Simulation summary

crystal & space group & case & theory & remark & result & lab value \\
\hline
Mg3Y3AuSi2 & P-62m & - & PET-MAD-S 1.6 (machine-learned potential) & - & formation energy -0.75 eV per atom & - \\
CrH3 (chromium(III) hydride) & No. 221 & - & LDA+SOC & - & density of states within about 0.2 eV of the Fermi level 0.407 states/eV per atom; largest spin moment on one atom 1.694 μB; largest orbital moment on one atom, in size 0.006 μB & - \\
Co8Pt & I4/mmm & +0.5% uniaxial strain along [110] & MACE-MPA-0 (machine-learned potential) & - & energy relative to the unstrained cell 0.182 meV/atom; uniaxial stress, positive in tension 1.017 GPa & - \\
Fe4Ag3Pt2 & Imm2 & - & PET-OMat-S (machine-learned potential) & - & shear modulus (Hill average) 40.45 GPa; Young's modulus (Hill average) 108.0 GPa; Poisson's ratio (Hill average) 0.335; longitudinal speed of sound in a polycrystal 3.733 km/s; transverse speed of sound in a polycrystal 1.860 km/s; elastic Debye temperature 253.2 K & - \\
SnSb2Te4 & No. 166 & - & rev-vdW-DF2 & - & volume 32.6 Å³ per atom & volume = 31.94 Å³/atom (diffraction) \\
RuCo2CuAl4 & No. 139 & +1.5% biaxial (001) strain at constant perpendicular cell length & r2SCAN & - & density of states within about 0.2 eV of the Fermi level 0.363 states/eV per atom; mean in-plane stress, positive in tension 5.872 GPa & - \\
GaAl4B3Sb8 & No. 8 & - & SevenNet-0 (machine-learned potential) & - & formation energy 0.17 eV per atom & - \\
Sr3AsClBr2 & No. 123 & (001) biaxial strain, ε = -0.5% & r2SCAN & - & volume 33.8 Å³ per atom & - \\
PbZn4S3Te2 & I4/mmm & - & r2SCAN & - & density of states within about 0.2 eV of the Fermi level 0.200 states/eV per atom & - \\
Cu5Zn2Ga & No. 139 & +1.2% [110] uniaxial strain & MACE-MPA-0 (machine-learned potential) & - & volume 12.9 Å³ per atom & - \\
alpha-gallium sesquioxide & No. 167 & (10-10) biaxial strain, ε = -2.4% & r2SCAN & doubtful & hole mass (harmonic mean over directions) 1.459 m_e & - \\
Na2FeGeS4 & No. 5 & ++− spin pattern & SOGGA & - & net magnetic moment 0.17 μB per atom & - \\